First-principles data

When B2 ScRu (biaxial ε∥ = +1%, (001) plane) is calculated with DFT (PBEsol), the volumetric mass density is 7.545 g/cm^3, the mean nearest-neighbour distance is 2.754 Å, the shortest bond length from Sc to its first coordination sphere is 2.754 Å, the longest Sc–X distance (X = first-shell neighbor) is 2.754 Å and the strain along the (001) plane normal is -0.799 %. Experiment gives unstrained ScRu (B2, Pm-3m) a density of 7.4 g/cm³. We ran DFT (PBEsol) on GaAl2P2N (space group Cm) and found that its volumetric mass density is 3.350 g/cm^3, its mean nearest-neighbour distance is 2.073 Å, its length of lattice vector a is 12.02 Å, its unit-cell parameter b is 3.591 Å, its unit-cell parameter c is 5.047 Å and its angle between the a and c axes of the conventional cell is 114.7 deg. We ran DFT (PBEsol) on ThCr2Si2-type BaNi2As2 and found that its volumetric mass density is 6.973 g/cm^3, its mean nearest-neighbour distance is 2.538 Å, its length of lattice vector a is 4.053 Å, its unit-cell parameter c is 11.73 Å and its average nearest-neighbor distance at the 4-coordinate Ni site is 2.329 Å. Experiment gives it a = 4.147, c = 11.619 Å (ThCr2Si2-type tetragonal, 300 K). We ran DFT (PBEsol) on AlRu (space group P63/mmc, #194) and found that its volumetric mass density is 7.748 g/cm^3, its mean nearest-neighbour distance is 2.549 Å, its length of lattice vector a is 2.855 Å, its unit-cell parameter c is 7.777 Å and its average nearest-neighbor distance at the 12-coordinate Ru site is 2.702 Å. Measurements on AlRu (CsCl type (B2), Pm-3m) find a density of 7.87 g/cm³ (theoretical density). We ran DFT (PBEsol) on CoAl4 (space group I4/m, #87) and found that its volumetric mass density is 3.994 g/cm^3, its mean nearest-neighbour distance is 2.641 Å, its length of lattice vector a is 6.066 Å, its unit-cell parameter c is 3.771 Å and its average nearest-neighbor distance at the 12-coordinate Co site is 2.684 Å. When beta-Li3Sb ([110] axis strained uniaxially by +1.6%) is calculated with DFT (PBEsol), the volumetric mass density is 3.428 g/cm^3, the mean nearest-neighbour distance is 2.810 Å, the shortest bond length from Sb to its first coordination sphere is 2.810 Å, the longest Sb–X distance (X = first-shell neighbor) is 2.831 Å and the mean transverse strain ε_trans is -0.288 %. In the lab, unstrained Li3Sb (β, Fm-3m) shows a density of 3.34 g/cm³ (X-ray density). When zinc-blende CdTe (space group F-43m, #216) ([001] axis strained uniaxially by -3%) is calculated with DFT (PBEsol), the volumetric mass density is 5.835 g/cm^3, the mean nearest-neighbour distance is 2.811 Å, the shortest bond length from Cd to its first coordination sphere is 2.811 Å, the longest Cd–X distance (X = first-shell neighbor) is 2.811 Å and the mean transverse strain ε_trans is 1.238 %. Experimentally, unstrained CdTe (F-43m) has a density of 5.85 g/cm³ (polycrystal, hot-pressed). When ordered Na0.5Li0.5CoO2 (space group R-3m, #166) (superlattice with 1/1 periodicity) is calculated with DFT (PBEsol), the volumetric mass density is 5.108 g/cm^3, the mean nearest-neighbour distance is 1.989 Å, the length of lattice vector a is 2.854 Å, the unit-cell parameter c is 29.29 Å, the average distance from Li to its 6 nearest neighbors is 2.098 Å and the average distance from Na to its 6 nearest neighbors is 2.312 Å.